DFT results

Task: estimate the r2SCAN result for SrHCl (P4/nmm) (at 300 K).
Answer: phononic part of the thermal conductivity 4.3 W/(m·K), monoisotopic lattice thermal conductivity 4.4 W/(m·K), κph with boundary scattering for 100 nm grains 3.5 W/(m·K), thermal diffusivity of the lattice 2.8 mm²/s, isochoric heat capacity per unit volume 1.55 MJ/(m³ K) and heat-capacity-weighted mean anharmonic linewidth relative to frequency (%) 2.0

Task: estimate the r2SCAN result for high-temperature monoclinic BiPO4 (at 300 K).
Answer: phononic part of the thermal conductivity 3.3 W/(m·K), monoisotopic lattice thermal conductivity 3.3 W/(m·K), κph with boundary scattering for 100 nm grains 2.5 W/(m·K), thermal diffusivity of the lattice 1.6 mm²/s, isochoric heat capacity per unit volume 2.11 MJ/(m³ K) and heat-capacity-weighted mean anharmonic linewidth relative to frequency (%) 3.2

Task: estimate the r2SCAN+rVV10 result for Ag3TaS4 (P-43m) (at 300 K).
Answer: phononic part of the thermal conductivity 1.7 W/(m·K), monoisotopic lattice thermal conductivity 1.7 W/(m·K), κph with boundary scattering for 100 nm grains 1.0 W/(m·K), thermal diffusivity of the lattice 1.2 mm²/s, isochoric heat capacity per unit volume 1.40 MJ/(m³ K) and heat-capacity-weighted mean anharmonic linewidth relative to frequency (%) 5.0

Task: estimate the r2SCAN+rVV10 result for chalcopyrite ZnGeSb2 (at 300 K).
Answer: lattice thermal conductivity κL in the a direction 17 W/(m·K), b-direction phonon thermal conductivity kph 17 W/(m·K) and LTC along the c-axis 16 W/(m·K)

Q: What does r2SCAN give for LiSr4Si4N8F (P4nc) (at 300 K)?
A: The phononic part of the thermal conductivity is 5.6 W/(m·K), the monoisotopic lattice thermal conductivity is 5.6 W/(m·K), the κph with boundary scattering for 100 nm grains is 3.5 W/(m·K), the thermal diffusivity of the lattice is 2.6 mm²/s, the isochoric heat capacity per unit volume is 2.18 MJ/(m³ K) and the heat-capacity-weighted mean anharmonic linewidth relative to frequency (%) is 2.1.

Task: estimate the r2SCAN+U result for ScSnMoO6 (P42nm) (at 300 K).
Answer: lattice thermal conductivity κL in the a direction 13 W/(m·K), b-direction phonon thermal conductivity kph 13 W/(m·K) and LTC along the c-axis 13 W/(m·K)

Task: estimate the r2SCAN result for CaYRh2Zn (Imm2) (at 300 K) (remark: metallic, and in good metals electrons carry most of the heat; the lattice part leaves out scattering by electrons, so may be too high).
Answer: lattice thermal conductivity κL in the a direction 3.9 W/(m·K), b-direction phonon thermal conductivity kph 3.1 W/(m·K) and LTC along the c-axis 3.0 W/(m·K)

Task: estimate the r2SCAN result for AgCu2PS4 (Pmn21) (at 300 K).
Answer: lattice thermal conductivity κL in the a direction 1.3 W/(m·K), b-direction phonon thermal conductivity kph 1.2 W/(m·K) and LTC along the c-axis 1.3 W/(m·K)

Task: estimate the r2SCAN+rVV10 result for In2SeS2 (I41md) (at 300 K).
Answer: phononic part of the thermal conductivity 1.5 W/(m·K), monoisotopic lattice thermal conductivity 1.6 W/(m·K), κph with boundary scattering for 100 nm grains 1.0 W/(m·K), thermal diffusivity of the lattice 1.2 mm²/s, isochoric heat capacity per unit volume 1.27 MJ/(m³ K) and heat-capacity-weighted mean anharmonic linewidth relative to frequency (%) 2.7

Q: What does r2SCAN give for Sr2Ge (Fm-3m) (at 300 K)?
A: The phononic part of the thermal conductivity is 3.6 W/(m·K), the monoisotopic lattice thermal conductivity is 3.6 W/(m·K), the κph with boundary scattering for 100 nm grains is 2.6 W/(m·K), the thermal diffusivity of the lattice is 3.3 mm²/s, the isochoric heat capacity per unit volume is 1.09 MJ/(m³ K) and the heat-capacity-weighted mean anharmonic linewidth relative to frequency (%) is 2.9.

Task: estimate the r2SCAN+U result for NiGeF6 (R-3) (at 600 K).
Answer: lattice thermal conductivity κL in the a direction 3.8 W/(m·K), b-direction phonon thermal conductivity kph 3.8 W/(m·K) and LTC along the c-axis 5.1 W/(m·K)

Task: estimate the r2SCAN result for Ag2Cr2SbS6 (C2/m) (at 600 K).
Answer: phononic part of the thermal conductivity 2.4 W/(m·K), monoisotopic lattice thermal conductivity 2.4 W/(m·K), κph with boundary scattering for 100 nm grains 2.0 W/(m·K), thermal diffusivity of the lattice 1.3 mm²/s, isochoric heat capacity per unit volume 1.78 MJ/(m³ K) and heat-capacity-weighted mean anharmonic linewidth relative to frequency (%) 7.0

Task: estimate the r2SCAN+rVV10 result for ZrSe3 (P21/m) (at 300 K).
Answer: lattice thermal conductivity κL in the a direction 4.4 W/(m·K), b-direction phonon thermal conductivity kph 7.8 W/(m·K) and LTC along the c-axis 0.97 W/(m·K)
Experimentally, ZrSe3 (P21/m) has a thermal conductivity of 5.4 W/(m K) (polycrystal, 82% dense, 300 K, PPMS).

Q: What does r2SCAN+rVV10 give for chalcopyrite CdSnAs2 (at 600 K)?
A: The lattice thermal conductivity κL in the a direction is 3.4 W/(m·K), the b-direction phonon thermal conductivity kph is 3.4 W/(m·K) and the LTC along the c-axis is 3.4 W/(m·K).

Task: estimate the r2SCAN result for PdAlCr4S8 (I-4m2) (at 300 K).
Answer: phononic part of the thermal conductivity 9.1 W/(m·K), monoisotopic lattice thermal conductivity 9.3 W/(m·K), κph with boundary scattering for 100 nm grains 4.4 W/(m·K), thermal diffusivity of the lattice 4.5 mm²/s, isochoric heat capacity per unit volume 2.03 MJ/(m³ K) and heat-capacity-weighted mean anharmonic linewidth relative to frequency (%) 0.65

Task: estimate the r2SCAN result for KVP2S7 (C2) (at 300 K).
Answer: phononic part of the thermal conductivity 0.56 W/(m·K), monoisotopic lattice thermal conductivity 0.56 W/(m·K), κph with boundary scattering for 100 nm grains 0.55 W/(m·K), thermal diffusivity of the lattice 0.38 mm²/s, isochoric heat capacity per unit volume 1.47 MJ/(m³ K) and heat-capacity-weighted mean anharmonic linewidth relative to frequency (%) 6.2